{"formula": "rhombohedral BiMn2SbO6", "sg": "R3", "xc": "PBE", "unit cell dimension a [Å]": 5.597, "c-axis length [Å]": 14.09, "mass density [g/cm³]": 6.991, "average nearest-neighbor distance ⟨dNN⟩ [Å]": 2.034}
{"formula": "GaIn2", "sg": "P-3m1", "xc": "WC", "V/N [Å³ per atom]": 24}
{"formula": "MnCo", "sg": "Pm-3m", "xc": "MEAM (force field)", "polycrystalline longitudinal sound velocity [km s⁻¹]": 5.148, "transverse elastic wave velocity in the polycrystal [km s⁻¹]": 1.977, "ΘD (elastic) [K]": 296.8}
{"formula": "trigonal molybdenum sulfide selenide", "sg": "P-3m1", "case": "(0001) biaxial strain, ε = +3.6%", "measured": "MoSeS (P3m1): optical gap 1.78 eV (film, 1 layer, 0 K, photoluminescence of the neutral exciton)", "xc": "LDA", "calculated energy band gap [eV]": 0.3}
{"formula": "trigonal Ti2CrCN2", "sg": "P3m1", "xc": "PBE", "formation enthalpy [eV per atom]": -1.1}
{"formula": "tetragonal MnFeCo3Pt3", "sg": "P4mm", "case": "with the lattice vectors of MnFeCo3Ni3", "xc": "PBE", "density of states within about 0.2 eV of the Fermi energy [states/eV per atom]": 1.064, "spin polarisation near the Fermi level [%]": 23.38, "largest atomic spin magnetic moment [μ_B]": 2.861}
{"formula": "rhombohedral NaGaF4", "sg": "R-3m", "xc": "PET-MAD-S 1.6 (machine-learned potential)", "lowest q = 0 optical phonon frequency ν_opt (minus sign if imaginary) [cm⁻¹]": -110.7}
{"formula": "tetragonal Sr2Mn2ZnPb3", "sg": "I4mm", "xc": "r2SCAN", "magnetization M [Bohr magnetons per atom]": 0.9}
{"formula": "monoclinic TaVO5", "sg": "Cm", "case": "+4.5% strain along [100], no Poisson relaxation", "xc": "PBEsol", "average nearest-neighbor distance ⟨dNN⟩ [Å]": 1.811, "distance from tantalum to the closest atom in its first coordination shell [Å]": 1.899, "maximum first-shell bond length around tantalum [Å]": 2.159}
{"formula": "SrCaO2", "sg": "R-3m", "xc": "PW91", "V/N [Å³ per atom]": 16}
{"formula": "tetragonal CsO2", "sg": "I4/mmm", "case": "-3.6% biaxial strain in the (001) plane", "measured": "unstrained CsO2 (I4/mmm): volume 24.55 Å³/atom (diffraction)", "xc": "PBEsol", "V/N [Å³ per atom]": 21}
{"formula": "HfTi3N2", "sg": "Amm2", "case": "-0.5% uniaxial strain along [010]", "xc": "RPBE", "V/N [Å³ per atom]": 13}
{"formula": "B2NP", "sg": "P3m1", "case": "+1% uniaxial strain along [0001]", "xc": "PET-OMat-S (machine-learned potential)", "lowest q = 0 optical phonon frequency ν_opt (minus sign if imaginary) [cm⁻¹]": 263.6}
{"formula": "corundum (aluminum oxide)", "case": "12 GPa", "measured": "Al2O3 (R-3c) at ambient pressure: volume 8.48 Å³/atom (diffraction)", "xc": "rigid-ion Morse (force field)", "V/N [Å³ per atom]": 8}
{"formula": "ScAl3B2N6", "sg": "P3m1", "xc": "PET-MAD-S 1.6 (machine-learned potential)", "V/N [Å³ per atom]": 10}
{"formula": "orthorhombic Ga3Al2As2Sb3", "sg": "Imm2", "xc": "PBEsol", "V/N [Å³ per atom]": 26}
{"formula": "orthorhombic SnGe2S3", "sg": "Immm", "xc": "PET-MAD-S 1.6 (machine-learned potential)", "V/N [Å³ per atom]": 22}
{"formula": "tetragonal FeCo2NiAl8", "sg": "P4/mmm", "case": "4 GPa", "xc": "SCAN", "density of states within about 0.4 eV of the Fermi energy [states/eV per atom]": 0.543}
{"formula": "cubic iron monosilicide", "sg": "Fm-3m", "xc": "r2SCAN", "remark": "not the ground state; doubtful: it includes the strain energy of another functional's geometry", "total-energy difference E − E_P213 [meV/atom]": 759.9}
{"formula": "tetragonal PbSiGe2", "sg": "P-4m2", "xc": "PET-MAD-S 1.6 (machine-learned potential)", "V/N [Å³ per atom]": 26}
{"formula": "AlInPAs", "sg": "R3m", "case": "+1.6% biaxial strain in the (11-20) plane", "xc": "HSEsol", "calculated energy band gap [eV]": 1.5}
{"formula": "Cu2NiAl", "sg": "Fm-3m", "xc": "PBE", "V/N [Å³ per atom]": 12}
{"formula": "YLaSi2O7", "sg": "C2", "xc": "PBEsol", "remark": "without LO-TO splitting", "highest-frequency Γ mode without LO–TO splitting [cm⁻¹]": 994}
{"formula": "monoclinic IrPtSi2", "sg": "P21/m", "case": "under biaxial strain of +1.5% in the (100) plane, other dimensions fixed", "xc": "PBEsol", "density of states within about 0.2 eV of the Fermi energy [states/eV per atom]": 0.138, "energy relative to the unstrained structure [meV/atom]": 9.513, "direction-averaged in-plane stress σip (positive for tension) [GPa]": 6.815}